First-principles data

formula, space group, case, theory, remark, calculated lowest direct bandgap [eV], measured
cubic CaF2, -, -, optB88-vdW, -, 7.53, smallest direct gap 12.1 eV (far-UV reflectance)
orthorhombic CsPbBr3, Pnma, on the r2SCAN+rVV10 structure, PBEsol-1/2, -, 3.54, -
cubic Er2CdS4, Fd-3m, on the r2SCAN structure, DD-r2SCANH, 4f levels left out, 2.65, "optical gap 1.8 eV (spinel, approximate, optical absorption)"
chalcopyrite AgInS2, I-42d, -, r2SCAN+rVV10, -, 0.79, "band gap 1.87 eV (chalcopyrite, 300 K)"
BaV2O5(SeO3), Pnma, -, MS2, -, 2.20, "band gap 2.13 eV (powder, UV-vis diffuse reflectance)"
rock salt VO, Fm-3m, -, r2SCANh, -, 3.25, -
MgO, -, on the r2SCAN structure, B3LYP, -, 7.06, band gap 7.83 eV (rock salt)
LiInS2, Pna21, on the r2SCAN structure, HISS, -, 3.81, band gap 3.6 eV
cubic RbBH4, F-43m, -, r2SCANh, -, 7.32, -
rhombohedral BiFeO3, -, -, r²SCAN, -, 1.95, -
monoclinic Ca5(BO3)3F, Cm, -, PBE0, -, 6.73, -
orthorhombic Ba2BiInSe5, Cmc21, on the r2SCAN+rVV10 structure, DD-r2SCANH with spin-orbit coupling, -, 2.20, -
orthorhombic SrPbO3, Pnma, on the r2SCAN structure, G0W0 from r2SCAN, -, 1.62, band gap 1.76 eV (optical)
tetragonal Na3MoO4Cl, P4/nmm, -, GGA-PBEsol, -, 4.40, -
C-type Sc2O3, -, -, optB88-vdW, -, 3.89, band gap 6.3 eV
orthorhombic perovskite SrHfO3, Pnma, on the r2SCAN structure, LC-ωPBE, -, 11.34, "SrHfO3 (Pnma): band gap 6.1 eV (film, spectroscopic ellipsometry)"
hexagonal K2ReH9, P-62m, -, r2SCANh, -, 6.46, -
monoclinic Li2In2GeS6, Cc, on the r2SCAN structure, QSGW with the vertex, -, 4.01, band gap 3.45 eV (powder)
Ca2Ge, Pnma, on the r2SCAN structure, "G0W0 from r2SCAN, plus r2SCAN's shift by spin-orbit coupling", -, 0.95, -
monoclinic Ca4LaO(BO3)3, Cm, -, optB88-vdW, -, 4.42, -
NaClO3, P213, -, vdW-DF2, -, 5.24, -
NdFeO3, Pnma, on the r2SCAN+U structure, PBE0, 4f levels left out, 4.40, optical gap 2.06 eV (orthorhombic)
n = 2 Ruddlesden–Popper Sr3Ti2O7, -, -, HSEsol, -, 3.74, -
antifluorite K2S, -, -, r2SCAN-L, -, 2.72, -